DFT results

According to LAK, Sn2Sb2O7 (space group C2/m) (remark: doubtful: it includes the strain energy of another functional's geometry) has a ΔHf of -1.4 eV per atom.
According to vdW-DF3-opt1, WPt4Ir3 (space group I4/mmm, no. 139) has a mean density of states in a window of roughly ±0.2 eV centred on EF of 1.029 states/eV per atom.
At the rev-vdW-DF2 level, MoW3Te8 (space group Imm2, no. 44) (-2% biaxial strain in the (010) plane) shows a volume per atom of 25 Å3/atom.
At the PBEsol level, ThTlLiSe3 (space group Cmcm, no. 63) shows a ΔHf of -1.3 eV per atom.
At the r²SCAN level, TiRhCoCu (space group F-43m, no. 216) shows a ΔHf of -0.3 eV per atom.
According to PBEsol, ZnCd5O6 (space group P31m, no. 157) has an a-axis lattice constant of 6.144 Å, a c-axis length of 5.607 Å, a mass per unit volume of 6.555 g/cc and an average nearest-neighbor distance of 2.092 Å.
According to PBEsol, AgCuGa2Te3Se (space group P1, no. 1) (P1 order with 67% unlike pairs) has a volume per atom of 27 Å3/atom.
At the HSE06 level, Y4SnSbS2 (space group P2/m, no. 10) (-0.8% biaxial strain in the (010) plane) shows a volume per atom of 25 Å3/atom.
According to PBEsol, ScPd3 (space group Pm-3m, no. 221) (on the lattice of CmPd3) (remark: doubtful) has a mean density of states in a window of roughly ±0.4 eV centred on EF of 0.758 states/eV per atom.
At the LDA level, GaS (space group Pnnm) shows a mh* (harmonic average over directions) of 0.637 m_e, an isotropic shear modulus μ (Hill approximation) of 33.61 GPa, a Young's modulus (Voigt–Reuss–Hill average) of 81.22 GPa, a VRH Poisson's ratio of 0.208 and a longitudinal acoustic velocity (polycrystalline average) of 4.529 km s⁻¹.
At the HSE06+D3 level, COSe (space group R3m) (+4.5% biaxial strain in the (10-10) plane) shows a volume per atom of 27 Å3/atom.
According to r²SCAN, Lu2C2N4O (space group C2/c, no. 15) has a theoretical E_gap of 4.0 eV.
According to HSE06, ScIn3S6 (space group R3, no. 146) has a theoretical E_gap of 2.4 eV.
According to PBEsol+DMFT, MnNi3Al2 (space group P4/mmm, no. 123) has a largest screened d-shell local moment in the paramagnetic phase of 3.557 μB and a largest instantaneous d-shell moment m_inst of 3.710 μB.
According to SCAN, CoFeAs (space group P4/nmm, no. 129) has a magnetic moment of 0.9 μB/atom.
According to HSE06, YInPb2O7 (space group Imma, no. 74) (on the lattice of YInRu2O7) has a theoretical E_gap of 2.4 eV.
At the SCAN+rVV10 level, Pb5ZnSe6 (space group C2/m, no. 12) (+1% uniaxial strain along [001]) shows a theoretical E_gap of 0.8 eV.
At the LDA level, Pt4Al (space group I4/m, no. 87) (remark: doubtful: it includes the strain energy of another functional's geometry) shows a ΔHf of -0.5 eV per atom.
At the r²SCAN level, YScCO (space group P63mc, no. 186) shows an electron effective mass of 0.83 m_e.
According to PET-OMat-S (machine-learned potential), Ti6AuIn (space group Pm-3, no. 200) (at 1.5 GPa) has a volume per atom of 17 Å3/atom.
At the LDA level, CuInSn6 (space group R-3, no. 148) (-1.2% uniaxial strain along [1-100]) shows a volume per atom of 25 Å3/atom.
According to r²SCAN, YNbSe4 (space group C2/c) has a volume per atom of 25 Å3/atom.
According to r²SCAN, In3GaBSb5 (space group R3m) (-2% uniaxial strain along [0001]) has a volume per atom of 30 Å3/atom.
According to PBEsol, AgCuZnSiSe4 (space group I-4, no. 82) has an absorption edge at α = 10 μm⁻¹ of 1.667 eV, a reflectivity at 589 nm of 28.69 %, an index of refraction at 589 nm of 3.158, an absorption index k at 589 nm of 0.653, an index of refraction at 193 nm of 2.069 and an absorption index k at 193 nm of 2.112.
According to PBEsol, Fe2CoPd (space group Cmmm, no. 65) (+0.5% biaxial strain in the (001) plane) has a magnetic moment of 1.9 μB/atom.
According to PBEsol, Hg3Zn3S2Se4 (space group P3m1) (remark: without LO-TO splitting) has a highest optical phonon frequency at Γ of 306 cm^-1.
According to PBEsol, Eu2CuAu3Ge4 (space group C222, no. 21) has a volume per atom of 19 Å3/atom.
According to vdW-DF-C09, PbInAlF6 (space group P312, no. 149) has a lowest q = 0 optical phonon frequency ν_opt (minus sign if imaginary) of -76.78 cm^-1.
At the MS2 level, YGaO3 (space group P4mm, no. 99) (remark: doubtful) shows a mh* (harmonic average over directions) of 0.948 m_e.
According to HSE06, NaPrRuH6 (space group F-43m, no. 216) has a largest local spin magnetic moment μ_spin of 1.904 μB.
At the PBEsol level, Na2Hg2GeSn (space group P-6m2, no. 187) shows a ΔHf of -0.1 eV per atom.
As measured, unstrained SrWO4 (I41/a) has a = 5.414, c = 11.93 Å (powder, X-ray diffraction). As measured, unstrained SrWO4 (scheelite, I41/a) has a density of 6.354 g/cm³. According to HSE06, scheelite strontium tungstate (-1.5% uniaxial strain along [110]) has a c-axis length of 12.06 Å, a mass per unit volume of 6.270 g/cc, an average nearest-neighbor distance of 1.919 Å, a smallest first-neighbour distance of oxygen of 1.783 Å, a longest O–X distance (X = first-shell neighbor) of 1.786 Å and an average transverse strain of 0.445 %.